First-principles data

With PBEsol, we obtain for Cu2Hg2Sc2TeS5 (space group P1) a volume of 23.1 Å3/atom.

In experiments on BrF3 (Cmc21), the volume is 16.07 Å³/atom (diffraction). With MACE-MPA-0+D3(BJ) (machine-learned potential), we obtain for BrF3 (space group Cmc21) (remark: doubtful: it relaxed to a cell whose proportions differ from the given one's by over 8%) a volume of 17.7 Å3/atom.

With r2SCAN, we obtain for Y2VAsO8 (space group I-4m2) a volume of 13.3 Å3/atom.

Calculations on Ag2CdSnTe4 (space group I-42m) with vdW-DF3-opt2 yield a volume of 33.5 Å3/atom.

With HSE06, we obtain for VNi6Bi (space group P4/mmm) (-2% biaxial strain in the (001) plane) a volume of 12.0 Å3/atom.

With r2SCAN+D3(BJ)-ATM, we obtain for MgCdSi2P4 (space group I-4) a volume of 20.8 Å3/atom.

Calculations on TiGeO4 (space group I-4m2) with SevenNet-l3i5 (machine-learned potential) yield a volume of 11.4 Å3/atom.

Calculations on hexagonal Sb2Te (space group P-3m1) (+0.8% uniaxial strain along [1-100]) with vdW-DF yield a volume of 37.1 Å3/atom.